Computed values

crystal & space group & system & method & remark & result & measured \\
\hline
Na₃HTe & Pnma & - & DFT-HSE06 & - & computed lowest direct bandgap 3.26 eV & - \\
Ga₄Ge₃SiSe₄ & R3̄m & - & r2SCAN+D4 with independent particles and HSE06's gap, where absorption reaches 1 per μm & - & absorption onset (α = 1 μm⁻¹) 1.36 eV & - \\
(202̄3) Mn₂SbTe surface & P6̄m2 & - & DFT-r2SCAN & - & surface energy per unit area 0.53 J/m² & - \\
Sr₂ErNbO₆ & C2/m & no spin & r2SCAN+rVV10 & - & shear modulus 73.6 GPa; E 191 GPa & - \\
Tb2Ni6Al9Sn & P6/mmm & - & DFT-r2SCAN & - & shear modulus 81 GPa; E 201 GPa & - \\
(112̄1) GdNb₃O₆ surface & P6₃22 & - & DFT-r2SCAN & may be polar & surface energy per unit area 1.91 J/m² & - \\
Th3As4 & I-43d & temperature: 300, grain: 20 & DFT-r2SCAN & - & lattice thermal conductivity along the most conductive direction at room temperature (BTE, r2SCAN) 3.26 W/(m K); isotopically pure average lattice thermal conductivity at room temperature (r2SCAN, BTE) 3.26 W/(m K); four-phonon contribution to the total scattering rate of heat-carrying phonons at room temperature (BTE, r2SCAN) 3.9 %; phonon MFP at 50% of cumulative κL at room temperature from the Boltzmann transport equation with r2SCAN 28.9 nm; κL along a at room temperature (BTE, r2SCAN) 3.26 W/(m K); b-axis lattice thermal conductivity at room temperature from the Boltzmann transport equation with r2SCAN 3.26 W/(m K) & thermal conductivity 5.44 W/(m K) \\
SnGe₂Se₃ & P3m1 & - & r2SCAN+rVV10 & - & net spin moment 0.00 μ_B/atom & - \\
Zn₂GeSe₄ & I4̄2m & - & DFT-r2SCAN & - & computed bandgap 2.00 eV & - \\
Ta₄MoC₄ & I4/m & - & DFT-r2SCAN & - & crystal density 13.46 g/cm³; energy above the convex hull of competing phases -10 meV atom⁻¹; energy of cohesion 8.17 eV atom⁻¹; N(EF) 0.24 per eV per atom & - \\
PtTiO₄ & Cmmm & temperature: 300 & Boltzmann equation in r2SCAN+U & - & average lattice thermal conductivity at room temperature from the Boltzmann transport equation with r2SCAN+U 29.35 W/(m K); κ_lat along the lowest-conductivity axis (T = 300 K, BTE, r²SCAN+U) 19.48 W/(m K); r2SCAN+U Boltzmann-transport phonon thermal conductivity anisotropy factor (highest/lowest direction) at room temperature 2.50; r2SCAN+U BTE mode-averaged phonon linewidth normalized by frequency at room temperature 1.80 %; relative contribution of phonon coherences to the lattice thermal conductivity at room temperature (BTE, r2SCAN+U) 1.32 % & - \\
ZrSiO4 & I41/amd & - & r2SCAN, at 300 K with vibrations & - & phonon-corrected volume V at room temperature from the r2SCAN meta-GGA 11.02 Å³ per atom & volume 10.93 Å³/atom (diffraction) \\
TiGe & Pnma & - & DFT-r2SCAN & - & formation energy -0.63 eV atom⁻¹ & - \\
PtGa2Te4 & I4/m & temperature: 300 & Boltzmann equation in r2SCAN+rVV10 & relaxed again to a volume 8% larger than its try's & average lattice thermal conductivity at room temperature (r2SCAN+rVV10) 7.1 W/(m K); κ_lat along the lowest-conductivity axis (T = 300 K, BTE, r²SCAN) 6.35 W/(m K); lattice thermal conductivity anisotropy ratio κ_max/κ_min at room temperature (BTE, r2SCAN) 1.17; r2SCAN Boltzmann-equation mean phonon linewidth relative to frequency at room temperature 0.73 %; proportion of κL due to wave-like phonon tunnelling at room temperature (Boltzmann equation, r2SCAN) 0.61 % & - \\
YAu2Sn & Fm-3m & - & r2SCAN, with independent particles & - & extinction coefficient k of the film at 193 nm 1.81; optical constant n of the film at a wavelength of 193 nm 1.40; film thickness required to reach an optical density of 3 at 193 nm 60 nm & - \\
(103) In₄AsP₃ surface & I4̄2m & - & r2SCAN+rVV10 & - & surface energy per unit area 0.94 J/m² & - \\